Simulation summary

At the GLLB-SC level, Li<sub>2</sub>TaPO<sub>6</sub> (space group P4/m, tetragonal) (at 4 gigapascals) shows a calculated energy gap of 4.15 eV.
According to PBE0, Sc<sub>2</sub>AlGaSiO<sub>8</sub> (space group Cm, monoclinic) has a calculated energy gap of 6.21 eV.
At the PBE0@PBE level, zircon (ZrSiO<sub>4</sub>) shows a calculated energy gap of 7.64 eV. As measured, it has a band gap of 6.5 eV (body-centred tetragonal, approximate experimental value).
According to HSE06@PBE, RbTlBr4 (space group P21/c) has a calculated energy gap of 1.68 eV.
According to GW (G0W0@PBE), InGa2N3 (space group I-4m2) (-1% biaxial strain in the (001) plane) has a calculated energy gap of 1.46 eV.
At the PBE0@PBE level, Mo<sub>4</sub>SSe<sub>7</sub> (space group Pm, monoclinic) (+2% strain along [100], no Poisson relaxation) shows a calculated energy gap of 1.94 eV.
According to r2SCAN, Ta<sub>2</sub>MoHg (space group Fm-3m, cubic) (at 8 gigapascals) has a calculated energy gap of 0.00 eV.
At the HSE06 level, a sheet of ScSbSe2Te (+1% biaxial strain in its plane) shows a calculated energy gap of 1.13 eV.
At the HSE06@PBE level, AlB<sub>3</sub>N<sub>4</sub> (space group Pmm2, orthorhombic) (at 4 gigapascals) shows a calculated energy gap of 3.46 eV.
According to LDA, LiF has a calculated energy gap of 9.77 eV. In experiments on it, the band gap is 14.0 eV.
According to PBE, PtCo<sub>2</sub>Al<sub>6</sub> (space group P4/mmm, tetragonal) (at 2 gigapascals) has a calculated energy gap of 0.00 eV.
At the AM05 level, SnSi<sub>5</sub>Ge<sub>6</sub> (space group Pmm2, orthorhombic) (-1.5% strain along [100], no Poisson relaxation) (remark: doubtful: the gap is so narrow that the bands may be crossed or inverted) shows a calculated energy gap of 0.14 eV.
At the SCAN level, FeNiO2 (space group C2/m) (+1% uniaxial strain along [010]) shows a calculated energy gap of 0.00 eV.
At the PBE level, a freestanding sheet of MnI<sub>2</sub> (+2% uniaxial strain along the shortest lattice vector, other dimensions fixed) shows a calculated energy gap of 1.33 eV.
According to GFN1-xTB (tight binding), TiMoS2Se2 (space group P3m1) (+0.5% uniaxial strain along [11-20]) (remark: doubtful: it relaxed to a cell whose proportions differ from the given one's by over 8%) has a calculated energy gap of 0.00 eV.
According to r2SCAN, alpha-Mg<sub>3</sub>Bi<sub>2</sub> (space group P-3m1, trigonal) has a calculated energy gap of 0.22 eV. In the lab, Mg3Bi2 (amorphous) shows a band gap of 0.15 eV (film).
According to LDA, WGe<sub>2</sub>SiO<sub>8</sub> (space group Immm, orthorhombic) (under biaxial strain of +2.4% in the (001) plane, other dimensions fixed) has a calculated energy gap of 0.00 eV.
At the HSE03 level, Rb6BiAs (space group P4/mmm) shows a calculated energy gap of 0.37 eV.
At the PBE0 level, Pb<sub>2</sub>SnTiO<sub>6</sub> (space group Fm-3m, cubic) (remark: doubtful: the step to a band edge, which was taken from another method's bands, may not hold here) shows a calculated energy gap of 4.80 eV.
At the vdW-DF-cx level, InGaN<sub>2</sub> (space group P3m1, trigonal) (under uniaxial strain of -4.5% in the [1-100] direction) (remark: doubtful: the gap is so narrow that the bands may be crossed or inverted) shows a calculated energy gap of 0.09 eV. In experiments on In0.5Ga0.5N (alloy, wurtzite, P63mc), the band gap is 1.75 eV (film, 295 K, optical absorption).
According to revPBE, GePbCSn (space group P3m1, trigonal) has a calculated energy gap of 0.00 eV.
At the SCAN level, W<sub>4</sub>Se<sub>7</sub>Te (space group P3m1, trigonal) (ε<sub>biax</sub> = +2% in the (0001) plane) shows a calculated energy gap of 0.56 eV.
At the HSE06 level, a sheet of TiMoSeTe3 shows a calculated energy gap of 0.00 eV.
At the PBEsol level, Ti<sub>4</sub>CN<sub>3</sub> (space group Cmmm, orthorhombic) (under biaxial strain of +1% in the (100) plane, other dimensions fixed) shows a calculated energy gap of 0.00 eV.